MGGAC gives chalcopyrite zinc tin arsenide a calculated band gap of 1.2 eV. When ZnSnAs2 (I-42d) is measured, the band gap is 0.65 eV.

HSE06 hybrid DFT gives Cu₂MnSnSSe₃ [Cm, monoclinic] a net spin moment of 0.6 Bohr magnetons per atom.